{"formula": "AlGa3TlSb5", "sg": "R3m, No. 160", "xc": "r²SCAN", "computed band gap [eV]": 0.00}
{"formula": "ZnTi4GeC2", "sg": "P-6m2, No. 187", "xc": "PET-OMat-S (machine-learned potential)", "elastic constant C44 [GPa]": 70.11}
{"formula": "Ga3BP4", "sg": "R3m, No. 160", "xc": "GFN1-xTB (tight binding)", "lowest optical phonon at the zone centre (negative if imaginary) [cm⁻¹]": 59.64}
{"formula": "ordered Sc0.8In0.2N", "sg": "C2/m, No. 12", "xc": "r²SCAN", "electron effective mass [electron masses]": 0.42}
{"formula": "SnSi3O8", "sg": "P2/m", "case": "+1.6% biaxial strain in the (001) plane, other dimensions held", "xc": "MACE-MPA-0 (machine-learned potential)", "energy relative to the unstrained cell [meV/atom]": 8.575, "mean in-plane stress, positive in tension [GPa]": 9.095}
{"formula": "Sr3CuFe2O6", "sg": "P4/mmm", "case": "-1.6% biaxial strain in the (001) plane", "xc": "PBEsol", "magnetic moment [μB per atom]": 0.45}
{"formula": "L12 In3Y", "xc": "LDA (VWN)", "remark": "doubtful", "density of states within about 0.2 eV of the Fermi level [states/eV per atom]": 0.467, "mean Fermi velocity [10⁵ m/s]": 6.688}
{"formula": "Mo2Ti", "sg": "I4/mmm, No. 139", "xc": "PET-OMat-S (machine-learned potential)", "elastic constant C44 [GPa]": 46.17, "Poisson's ratio (Hill average)": 0.357, "longitudinal speed of sound in a polycrystal [km/s]": 5.665, "transverse speed of sound in a polycrystal [km/s]": 2.670, "elastic Debye temperature [K]": 356.2}
{"formula": "Ni2CoGe6", "sg": "I4/mmm, No. 139", "xc": "MACE-MPA-0 (machine-learned potential)", "volume [Å³ per atom]": 15.7}
{"formula": "SnPtTe4", "sg": "P2/m", "case": "-1% biaxial strain in the (010) plane", "xc": "LDA", "volume [Å³ per atom]": 26.6}
{"formula": "BiSbTe3", "case": "sheet", "xc": "PBEsol", "electron affinity [eV]": 4.37}
{"formula": "zinc-blende GaAs", "sg": "F-43m", "xc": "vdW-DF-cx", "Poisson's ratio (Hill average)": 0.244, "Vickers hardness (empirical estimate) [GPa]": 6.304, "longitudinal speed of sound in a polycrystal [km/s]": 4.847, "transverse speed of sound in a polycrystal [km/s]": 2.822, "elastic Debye temperature [K]": 328.2, "experiment": "Poisson's ratio 0.24, Knoop hardness 750 kgf/mm², or 7.35 GPa (300 K), longitudinal speed of sound 5.24 km/s, transverse speed of sound 3.35 km/s (300 K), Debye temperature 344 K (zincblende, 300 K)"}
{"formula": "BiZnCuS4", "sg": "I-4, No. 82", "case": "pressurized to 0.5 GPa", "xc": "PBE", "remark": "doubtful", "density of states within about 0.2 eV of the Fermi level [states/eV per atom]": 0.438}
{"formula": "Lu2AsBi", "sg": "R-3m, No. 166", "xc": "PBE+D3", "bulk modulus [GPa]": 68}
{"formula": "VTl3Se4", "sg": "I-43m, No. 217", "xc": "PBE", "remark": "doubtful", "hole mass (harmonic mean over directions) [m_e]": 1.090}
{"formula": "Ge2Sc2Te5", "sg": "P-3m1", "case": "P-3m1 order with 14% unlike pairs", "xc": "PBE", "remark": "doubtful: it includes the strain energy of another functional's geometry", "energy relative to the P-3m1 order with 29% unlike pairs [meV/atom]": -4.064}
{"formula": "Ga3InSc2N6", "sg": "Pm, No. 6", "case": "-1.5% (010) biaxial strain", "xc": "PBEsol", "volume [Å³ per atom]": 10.3}
{"formula": "MoB", "sg": "I41/amd", "xc": "PBE", "formation energy [eV per atom]": -0.52, "experiment": "formation enthalpy -104 kJ/mol (at 298 K)"}
{"formula": "GeSi2", "sg": "I-4m2", "case": "-0.5% biaxial strain in the (001) plane", "xc": "GFN1-xTB (tight binding)", "volume [Å³ per atom]": 22.6}
{"formula": "Ta3Si3C5", "sg": "Cm, No. 8", "case": "+1% (001) biaxial strain", "xc": "PBEsol", "volume [Å³ per atom]": 10.6}
{"formula": "V2STe2", "sg": "P3m1, No. 156", "case": "(0001) plane strained biaxially by -3.6%, remaining dimensions unchanged", "xc": "PBE", "magnetic moment [μB per atom]": 0.00}
{"formula": "CaCdAsCl", "sg": "Pmm2", "case": "at 1 GPa", "xc": "SevenNet-0+D3(BJ) (machine-learned potential)", "volume [Å³ per atom]": 24.2}
{"formula": "1T-SnSe2", "sg": "P-3m1, No. 164", "xc": "r2SCAN+rVV10", "remark": "without LO-TO splitting", "highest zone-center phonon [cm⁻¹]": 254}
{"formula": "Cr2FeO4", "sg": "Fd-3m, No. 227", "xc": "HSE03", "computed band gap [eV]": 0.00, "experiment": "Cr2FeO4 (Fddd): band gap 2.5 eV (single crystal, 10 K, optical conductivity onset from reflectivity)"}